Simulation summary

Within DFT (PBEsol), ordered TiTa0.5Nb1.5 (space group P3m1, trigonal) (in the Ti2TaW3 lattice) is found to have a basal-plane resistivity due to electron-phonon scattering at room temperature of 57.23 μΩ cm, a c-axis ρe-ph at room temperature of 33.78 μΩ cm, a λep of 1.183 and an electron mean free path at room temperature of 1.856 nm.
ordered Hg0.75Zn0.25S0.5Se0.5 (space group Cmm2, orthorhombic) was studied in DFT (PBEsol) (remark: without LO-TO splitting), where its highest-frequency Γ mode without LO–TO splitting equals 276 cm-1.
Within hybrid DFT (HSE06), ordered In0.5Ga0.5P0.75Sb0.25 (space group Cmm2, orthorhombic) is found to have a theoretical band-gap energy of 0.8 eV.
Ta5Pb (space group Cmmm) was studied in hybrid DFT (HSE06), where its heat of formation equals 0.1 eV/atom.
Within DFT (r2SCAN), Au4AgIn (space group C2/m) (+1.6% uniaxial strain along [001], other dimensions held) is found to have a lowest zone-centre optic mode frequency (negative when imaginary) of 36.48 cm-1.
Within BLYP, Ba2Sc2O5 (space group P4/mmm) is found to have an average volume per atom of 17 A^3/atom.
Sr2SnPbSi (space group Pm, monoclinic) (in the Sr2SnSiGe lattice) was studied in r2SCAN+SOC, where its mean density of states in a window of roughly ±0.2 eV centred on EF equals 0.290 states/eV per atom.
Within hybrid DFT (HSE06), Cd3STe2 (space group P-3m1, trigonal) is found to have a theoretical band-gap energy of 0.0 eV.
Within DFT (PBEsol), NaTe (space group P-1, triclinic) (remark: doubtful: two programs disagree under PBEsol) is found to have a mean electronic dielectric constant ε∞ of 16.49 and a directionally averaged long-wavelength refractive index of 4.061.
NbMoSi (space group P-62m, hexagonal) was studied in PET-OMAD-S (machine-learned potential), where its lowest zone-centre optic mode frequency (negative when imaginary) equals 109.9 cm-1.
Within MACE-MPA-0 (machine-learned potential), SrCaAgAs (space group F-43m, cubic) is found to have a heat of formation of -0.7 eV/atom.
When MgTe (P63mc) at ambient pressure is measured, the volume is 33.00 Å³/atom (diffraction). Within DFT (LDA), MgTe (space group P42/mnm) (at 1.5 GPa) is found to have an average volume per atom of 32 A^3/atom.
Within DFT (r2SCAN), ordered Cs1.5Rb0.5N3I (space group P4, tetragonal) is found to have a mean electronic dielectric constant ε∞ of 2.799, a directionally averaged long-wavelength refractive index of 1.673 and a birefringence (ne − no) of -0.107.
In the lab, unstrained MoN (P63mc) shows a volume of 10.01 Å³/atom (diffraction). Within HSE12s, molybdenum mononitride (space group P63/mmc, hexagonal) (ε_[0001] = +0.5%, uniaxial) is found to have an average volume per atom of 10 A^3/atom.
ordered Li3Sb0.75As0.25 (space group Pm-3m, cubic) was studied in PET-OMat-S+D3(BJ) (machine-learned potential), where its bulk elastic modulus equals 39 GPa.
Within DFT (PBEsol), MnZn12 (space group Im-3, cubic) (in the MnAl12 lattice) (remark: without LO-TO splitting) is found to have a highest-frequency Γ mode without LO–TO splitting of 203 cm-1.